RhIrCu₆ in #123 | PBEsol (remark: doubtful) | electronic density of states near the Fermi level (within about 0.2 eV) 0.776 states/eV per atom
Mg₃N₂ in #167, -1% uniaxial strain along [0001] | PBEsol (remark: without LO-TO splitting) | maximum zone-center phonon frequency (no LO-TO splitting) 558 cm^-1
Sr2WO5 in C2/c, +1.2% biaxial strain in the (001) plane | HSE06 | volume 15.0 Å3/atom
Zr₂Mo₃Ir in #166, +3% shear strain between [11-20] and [1-100] | r2SCAN | electronic density of states near the Fermi level (within about 0.2 eV) 0.722 states/eV per atom | elastic strain energy 3.310 meV atom⁻¹ | shearing stress 1.970 GPa
NiPtAg₂O₄ in #10, +3% uniaxial strain along [010], other dimensions held | HSE06 (remark: without LO-TO splitting) | maximum zone-center phonon frequency (no LO-TO splitting) 726 cm^-1
khatyrkite (Al₂Cu) | LDA | electronic density of states near the Fermi level (within about 0.4 eV) 0.317 states/eV per atom
V2Ru3 in I4/mmm | r2SCAN | volume 13.6 Å3/atom
La2S2Se in Immm | r2SCAN | ε(0) 13.1
CaZnPH in #166 | PBEsol | volume 16.1 Å3/atom
BaSnS₃ in #12 | HSEsol | calculated electronic band gap 1.51 eV
Ru₃Ga in #225 | r2SCAN | formation energy from the elements 0.05 eV per atom
ordered CuIn₀.₅Ga₀.₅Te₂ in #121 | r2SCAN | calculated minimum direct band gap 0.297 eV [observed: CuIn0.5Ga0.5Te2 (alloy, I-42d): band gap = 1.27 eV (film, optical absorption)]
Au3In in Pmmn, at 9 GPa | HSE06 (remark: without LO-TO splitting) | maximum zone-center phonon frequency (no LO-TO splitting) 172 cm^-1
Li3NbO4 in I4/mmm, at 1.5 GPa | evGW0@PBEsol | calculated electronic band gap 3.20 eV
AgSb₂Sn in #99 | r2SCAN-L | electronic density of states near the Fermi level (within about 0.2 eV) 0.581 states/eV per atom | average v_F 8.000 10⁵ m/s
TaRh₂Al in #123, on the lattice of WRh2Al | r2SCAN | average nearest-neighbor distance 2.598 angstrom | ⟨d_NN⟩ (Ta site, 12-fold coordination) 2.783 angstrom